SOGGA run on Li2MnCl4 (#121) (remark: doubtful) finished: hole effective mass (harmonic mean over directions) = 2.608 mₑ
rSCAN run on copper(II) selenide (CuSe) (#160) finished: mean atomic volume = 20.1 Å3/atom [experiment: CuSe (P63/mmc): volume = 19.31 Å³/atom (diffraction)]
BEEF-vdW run on AgPbTeF (#129) finished: lowest optical phonon frequency at Γ (imaginary shown as negative) = 23.16 cm⁻¹
TASK run on Ti2Cr (I4/mmm), -3% biaxial strain in the (001) plane finished: DOS within ~0.2 eV of EF = 1.462 states/eV per atom, ⟨vF⟩ = 2.669 10⁵ m/s
rev-vdW-DF2 run on CoNiCl6 (#162) (remark: doubtful: the average over energy may be far from the value at the Fermi level itself, and can even change the other way) finished: DOS within ~0.2 eV of EF = 0.488 states/eV per atom
vdW-DF-cx run on ordered SrCd0.5Zn0.5OSe (#156), at the lattice parameters of Sr2CdZnO2S2 finished: calculated E_gap = 1.69 eV
DFT-HSE06 run on Ag2ZnGeSSe3 (#8) finished: mean atomic volume = 24.2 Å3/atom
r2SCAN+D4 run on Au2CdSiSe4 (#31) finished: calculated E_gap = 1.25 eV
DFT-r2SCAN run on CrV3P4 (#6), biaxial ε∥ = +1%, (001) plane finished: DOS within ~0.2 eV of EF = 0.524 states/eV per atom, strain energy Es = 2.151 meV/atom, mean in-plane stress (negative in compression) = 2.568 GPa
DFT (LDA) run on Bi4S3 (#166) finished: DOS within ~0.4 eV of EF = 0.158 states/eV per atom
SG4 run on Hf2Ti2N (Cmmm) finished: Debye temperature ΘD from the average sound velocity = 280.7 K
DFT-HSE06 run on NbCo2Ge (#225) (remark: doubtful: it includes the strain energy of another functional's geometry) finished: formation energy from the elements = -0.35 eV atom⁻¹
DFT-PBEsol run on CaIr2In2 (#139), initially I4/mmm finished: DOS within ~0.2 eV of EF = 0.445 states/eV per atom, energy relative to the Fmmm phase = 1.59 meV/atom
PET-OMat-S (machine-learned potential) run on Mn4FeCoAl6 (#38) finished: lowest optical phonon frequency at Γ (imaginary shown as negative) = 83.55 cm⁻¹
DFT-r2SCAN run on β-CoGa, biaxial ε∥ = -0.75%, (111) plane finished: lattice parameter a = 2.835 Å, density = 9.378 g/cc, average nearest-neighbour interatomic distance = 2.448 Å, smallest first-neighbour distance of gallium = 2.448 Å, largest Ga–ligand distance in the first coordination shell = 2.476 Å, (111) out-of-plane strain = 0.526 % [experiment: unstrained CoGa (B2, Pm-3m): a = 2.875 Å]
PBEsol+D3(BJ) run on sodium bismuth sulfide (NaBiS2) (#65) (remark: doubtful: it includes the strain energy of another functional's geometry) finished: ΔE vs. I41/amd order = -11.96 meV/atom